How well do first-principles methods describe dolomite-type SrB2SnO6 (R-3)?

### Lattice constant c
| source | value | notes |
|---|---|---|
| experiment | 16.768 Å | diffraction |
| r²SCAN | 16.84 Å | calculated |
| PBEsol | 16.81 Å | calculated |
| PBE | 17.11 Å | calculated |

### Lattice constant a
| source | value | notes |
|---|---|---|
| experiment | 4.941 Å | diffraction |
| r²SCAN | 4.951 Å | calculated |
| PBE | 5 Å | calculated |
| PBEsol | 4.956 Å | calculated |

### Volume
| source | value | notes |
|---|---|---|
| experiment | 11.82 Å³/atom | diffraction |
| SevenNet-0 (machine-learned potential) | 12.3 Å³/atom | calculated |
| r²SCAN | 11.92 Å³/atom | calculated |
| LAK | 12.07 Å³/atom | calculated |
| HSE06 | 11.92 Å³/atom | calculated |
| r²SCANh | 11.84 Å³/atom | calculated |
| PET-MAD-S 1.6 (machine-learned potential) | 11.9 Å³/atom | calculated |
| PBEsol | 11.92 Å³/atom | calculated |
| r²SCAN+rVV10 | 11.79 Å³/atom | calculated |
| PBE | 12.31 Å³/atom | calculated |
| r²SCAN+U | 11.92 Å³/atom | calculated |
| SevenNet-l3i5 (machine-learned potential) | 12.33 Å³/atom | calculated |
| MACE-MPA-0 (machine-learned potential) | 12.35 Å³/atom | calculated |
| PET-OMAD-S (machine-learned potential) | 11.88 Å³/atom | calculated |
| PW91 | 12.31 Å³/atom | calculated |